Computed values

At the revTPSS level, triclinic CuWO4 shows a Cu spin moment of 0.62 μB. When it is measured, the ordered moment is 0.67 μB (for Cu).

At the OFR2 level, rutile-type NiF2 (remark: in its own antiferromagnetic order) shows a magnetic moment of 0.00 Bohr magnetons per atom.

According to OFR2, berndtite (SnS2) [P-3m1] has an isotropic shear modulus of 18.6 GPa, an E_iso of 45.7 GPa, an effective isotropic Poisson ratio of 0.226, a c11 of 125 GPa, a c12 of 32.2 GPa and a c13 of 6.8 GPa.

At the HSE06+D3 level, La4Cu6MnS10 [P-1] (remark: D3 may have made this false) shows a V/N of 18.6 Å^3/atom. In the lab, La4Cu6MnS10 (P-1) shows a volume of 19.36 Å³/atom (diffraction).